Computed values

[r²SCAN] Fe4Zn (space group I4/m, No. 87): enthalpy of formation = 0.02 eV atom⁻¹
[Boltzmann equation in r2SCAN] Cu2ZnSiSe3S (space group Cm, No. 8): ratio of largest to smallest principal lattice thermal conductivity at room temperature from the phonon Boltzmann equation at the r²SCAN level = 1.04, worst-direction phonon thermal conductivity kph at room temperature (Boltzmann transport, r2SCAN) = 5.22 W m⁻¹ K⁻¹, mode-averaged phonon linewidth normalized by frequency at room temperature with the r2SCAN meta-GGA = 2.4 %, average κL at room temperature (BTE, r2SCAN) = 5.29 W m⁻¹ K⁻¹
[r²SCAN] Gd2Sn2O7 (space group Fd-3m): bulk elastic modulus = 184 GPa [measured: bulk modulus = 192.8 GPa (powder, ultrasonic resonance)]
[r2SCAN+rVV10] Ca3BN3 (space group P4/mmm): bulk elastic modulus = 90 GPa
[r2SCAN+rVV10] ordered Hg0.5Cd0.5Te (space group P-4m2, No. 115): lattice thermal conductivity κa at room temperature from r2SCAN BTE calculations = 0.86 W m⁻¹ K⁻¹, BTE-calculated b-direction phonon thermal conductivity κph at room temperature in r2SCAN = 0.86 W m⁻¹ K⁻¹, c-axis phonon thermal conductivity κph at room temperature (Boltzmann transport equation, r²SCAN meta-GGA) = 0.78 W m⁻¹ K⁻¹, thermal-conductivity-weighted median phonon mean free path at room temperature from r2SCAN BTE calculations = 9.3 nm, mean κ_lat at room temperature with no phonon–isotope scattering (r2SCAN phonon BTE) = 0.84 W m⁻¹ K⁻¹, Γ_4ph/Γ_total of heat-carrying phonons at room temperature (r2SCAN, BTE) = 43.0 %
[r²SCAN] A15 Nb3Ga: density ρ = 8.41 g/cm^3, E_compound − E_competing phases = 45 meV/atom, atomization energy per atom = 5.75 eV atom⁻¹, N(EF) = 1.54 per eV per atom
[r²SCAN] BaAl2Sb2O7 (space group R32, No. 155): enthalpy of formation = -2.55 eV atom⁻¹
[r²SCAN] CaYAlO4 (calcium yttrium aluminate) (space group I4mm, No. 107), (101) surface: γ_surf = 1.53 J/m2
[r²SCAN] Nb4Ru (space group R-3m, No. 166), (01-12) surface: γ_surf = 2.62 J/m2
[r²SCAN] Y4BSe3 (space group Cmmm): width of the spectral range with hyperbolic behavior = 0.00 eV, C* = 11, L* = 57, a* (redness/greenness) = 10, b* = 5, minimum plasma energy over polarizations = 3.24 eV
[Boltzmann equation in r2SCAN, with Y's mass set to 20] Y2Mn2O7 (space group Fd-3m), temperature: 300, grain: 20, mass of: Y, mass: 20.0: average phonon linewidth-to-frequency ratio at room temperature from the r2SCAN Boltzmann transport equation with the mass of one element modified = 2.11 %, relative coherence contribution to the lattice thermal conductivity at room temperature (BTE, r2SCAN, one element's mass changed) = 8.58 %, four-phonon contribution to the total scattering rate of heat-carrying phonons at room temperature with one element's mass modified (BTE, r2SCAN) = 4.6 %, phonon mean free path at 50% cumulative lattice thermal conductivity at room temperature (BTE, r2SCAN, one element's mass changed) = 45.2 nm
[Boltzmann equation in r2SCAN] MgSn2O5 (space group Cmcm, No. 63): relative coherence contribution to the lattice thermal conductivity at room temperature (BTE, r2SCAN) = 3.13 %, ratio of largest to smallest principal lattice thermal conductivity at room temperature from the phonon Boltzmann equation at the r²SCAN level = 1.19, worst-direction phonon thermal conductivity kph at room temperature (Boltzmann transport, r2SCAN) = 10.00 W m⁻¹ K⁻¹, mean fractional phonon linewidth at room temperature from r²SCAN Boltzmann transport calculations = 2.24 %, average κL at room temperature (BTE, r2SCAN) = 11.15 W m⁻¹ K⁻¹, r2SCAN orientationally averaged lattice thermal conductivity κ_lat for 20 nm grains at room temperature = 3.38 W m⁻¹ K⁻¹
[GGA-PBEsol] Ti2Ta2In (space group I4/mmm): enthalpy of formation = -0.14 eV atom⁻¹
[Boltzmann equation in r2SCAN] vanadium(IV) oxide(B) (space group C2/m, No. 12) (remark: without scattering by electrons or spins): ratio of largest to smallest principal lattice thermal conductivity at room temperature from the phonon Boltzmann equation at the r²SCAN level = 1.35, worst-direction phonon thermal conductivity kph at room temperature (Boltzmann transport, r2SCAN) = 7.33 W m⁻¹ K⁻¹, mean phonon thermal conductivity at room temperature calculated with the r2SCAN functional = 8.3 W m⁻¹ K⁻¹ [measured: VO2 (P21/c): thermal conductivity = 3.5 W/(m K) (polycrystal, 99% dense, 295 K, laser flash)]
[Boltzmann equation in PET-MAD, on a structure that the potential relaxed and DFT didn't] In4GeS4 (space group Pa-3, No. 205), temperature: 300: coherence fraction κC/κL at room temperature (MLIP, BTE) = 4.97 %, proportion of heat-carrying phonon scattering due to 4-phonon interactions at room temperature (Peierls-Boltzmann equation, machine-learning force field) = 4.3 %, phonon mean free path at which the normalized cumulative κL reaches 0.5 (BTE with an MLFF, T = 300 K) = 236.4 nm, lattice thermal conductivity κa at room temperature (Boltzmann transport, ML potential) = 3.90 W m⁻¹ K⁻¹, lattice thermal conductivity along the b axis at room temperature from the Boltzmann transport equation with a machine-learning potential = 3.90 W m⁻¹ K⁻¹, κL,c(300 K) from MLIP + phonon BTE = 3.90 W m⁻¹ K⁻¹
[Meep, on r2SCAN] Gd2Cu2Sn (space group Cmmm, No. 65): extinction ratio of the wire grid at 365 nm = 25.8 dB, wire grid polarizer transmission (365 nm) = 65 %